Simulation summary

PBEsol gives trigonal InAl$_2$N$_3$ (space group #156) (-1.5% (0001) biaxial strain) a V/N of 11.8 A^3/atom.
MACE-MPA-0 (machine-learned potential) gives thortveitite-type Lu$_2$Si$_2$O$_7$ (+1% (010) biaxial strain) a V/N of 12.9 A^3/atom. In experiments on unstrained Lu2Si2O7 (C2/m), the volume is 12.51 Å³/atom (293 K, diffraction).
LDA gives tetragonal TiSnS$_4$ (space group #82) (uniaxial [001] strain of -1.5%) a V/N of 23.6 A^3/atom.
PBEsol predicts that orthorhombic GaBNAs (space group #31) has a V/N of 12.6 A^3/atom.